compound & space group & case & theory & remark & volume per atom [Å^3/atom] & lab value \\
\hline
Sc1 Te1 & P6$_{3}$/mmc & -0.8% biaxial strain parallel to (0001) & r²SCAN & - & 25.2 & unstrained Sc1 Te1 (P63/mmc): volume 24.71 Å³/atom (293 K, diffraction) \\
rutile-type IrO$_{2}$ & - & uniaxial [100] strain of -1% & LDA & - & 10.4 & unstrained IrO2 (P42/mnm): volume 10.68 Å³/atom (diffraction) \\
Ir2 Si3 & P6$_{3}$/mmc & - & OFR2 & - & 15.2 & - \\
Co8 W1 & I4/mmm & - & HSE06 & doubtful & 12.2 & - \\